Simulation summary

BaPbTi2O6 (space group Imm2, No. 44) (-1.5% (001) biaxial strain) was studied in r²SCAN, where its computed smallest direct gap equals 2.853 eV.
Within GW (G0W0 from PBE), BaTiO3 (space group Amm2, No. 38) ([010] axis strained uniaxially by -1.5%) is found to have a computed smallest direct gap of 3.816 eV. When unstrained BaTiO3 (tetragonal, P4mm) is measured, the smallest direct gap is 3.13 eV (single crystal, 298 K, from k^2 extrapolation, optical absorption edge).
InGaN2 (space group P3m1) was studied in GW (G0W0 from PBEsol), where its computed smallest direct gap equals 0.998 eV. When In0.5Ga0.5N (alloy, wurtzite, P63mc) is measured, the band gap is 1.75 eV (film, 295 K, optical absorption).
Within HSE, LiCuCl2 (space group R-3m) is found to have a computed smallest direct gap of 4.155 eV.
Within GW (G0W0 from PBE), SiGe (space group Pmma, No. 51) (+5.4% [010]/[100] shear strain) is found to have a computed smallest direct gap of 0.882 eV.
Within revPBE, Li8TiO6 (space group R-3, No. 148) is found to have a computed smallest direct gap of 3.631 eV.
In5AlN6 (space group R3) was studied in PBE+D3, where its computed smallest direct gap equals 0.221 eV.
ZnSe (space group P3m1) (on the lattice of ZnS) was studied in PBE0@PBE, where its computed smallest direct gap equals 3.809 eV. As measured, unstrained ZnSe (F-43m) has a band gap of 2.7 eV (bulk).
Cd6SSe5 (space group P3m1) (+1.12% shear strain between [0001] and [11-20]) was studied in HSE06@PBE, where its computed smallest direct gap equals 1.329 eV.
Sn2TiZrO6 (space group P4/mmm) was studied in HSE, where its computed smallest direct gap equals 2.503 eV.
Within PBE0, Ge3N4 (space group P31c, No. 159) (+4.5% (0001) biaxial strain) is found to have a computed smallest direct gap of 3.410 eV.
InGa5Al2N8 (space group Cm, No. 8) was studied in HSE06@PBE, where its computed smallest direct gap equals 2.820 eV.
Cs2SrV4O12 (space group P4/mmm, No. 123) ([001] axis strained uniaxially by +1.5%) was studied in AM05, where its computed smallest direct gap equals 2.593 eV.
BaSrSnTiO6 (space group Pmm2) was studied in GW (G0W0 from PBE), where its computed smallest direct gap equals 5.120 eV.
Within revTPSS, HfTi2GeO8 (space group Pmmm, No. 47) is found to have a computed smallest direct gap of 1.735 eV.
Within GGA-PBE, 3C-SiC (space group F-43m, No. 216) is found to have a computed smallest direct gap of 4.542 eV. In the lab, it shows a smallest direct gap of 6.0 eV (3C, 298 K).
Within vdW-DF-C09, Ba2ZrPbO6 (space group P4/mmm, No. 123) (remark: doubtful: the gap is so narrow that the bands may be crossed or inverted) is found to have a computed smallest direct gap of 0.447 eV.
Within LDA+U, GeSi3O8 (space group C2) is found to have a computed smallest direct gap of 4.671 eV.
PHF2 (space group P2_12_12_1, No. 19) (+2% (001) biaxial strain, out-of-plane dimension fixed) was studied in DFT-LDA, where its computed smallest direct gap equals 3.105 eV.
A sheet of GaS was studied in r²SCAN, where its computed smallest direct gap equals 3.192 eV.
SnGeSi2O8 (space group C2, No. 5) (-1.5% (001) biaxial strain) was studied in HSE06@PBE, where its computed smallest direct gap equals 5.153 eV.
Ba3In2O3Se3 (space group Imm2, No. 44) (in the Ba3In2O3S3 lattice) was studied in r²SCAN, where its computed smallest direct gap equals 0.953 eV.
SiSn (space group P6_3mc, No. 186) was studied in HSE06@PBE, where its computed smallest direct gap equals 0.609 eV.
Within HSE, HgGaSSe (space group P-6m2, No. 187) is found to have a computed smallest direct gap of 0.723 eV.
rutile GeO2 ([001] axis strained uniaxially by -3.6%) was studied in GW (G0W0 from PBE), where its computed smallest direct gap equals 4.165 eV. When unstrained GeO2 (rutile, P42/mnm) is measured, the optical gap is 5.35 eV (direct-allowed transition).
Within GGA-PBEsol, cubic KTaO3 is found to have a computed smallest direct gap of 2.706 eV. When it is measured, the smallest direct gap is 4.15 eV (295 K, spectroscopic ellipsometry).
ZnCdBi4O12 (space group Pm, No. 6) (+1.6% (100) biaxial strain, out-of-plane dimension fixed) was studied in r²SCAN (remark: doubtful: the gap is so narrow that the bands may be crossed or inverted), where its computed smallest direct gap equals 0.052 eV.
Within GGA-PBE, rutile TiO2 is found to have a computed smallest direct gap of 1.855 eV. In experiments on it, the smallest direct gap is 3.2 eV (rutile).
Within HSE, In3GaAl4O12 (space group R3) (at 5 GPa) is found to have a computed smallest direct gap of 4.617 eV.
Within HSE, GeSi11 (space group P3m1) is found to have a computed smallest direct gap of 2.077 eV.
Within HSE06@PBE, AlBNP (space group P3m1, No. 156) (+1% (0001) biaxial strain) is found to have a computed smallest direct gap of 2.080 eV.
Within PBE0, Ba2ZrTiO6 (space group P4/mmm, No. 123) ([110] axis strained uniaxially by +3%) is found to have a computed smallest direct gap of 4.016 eV.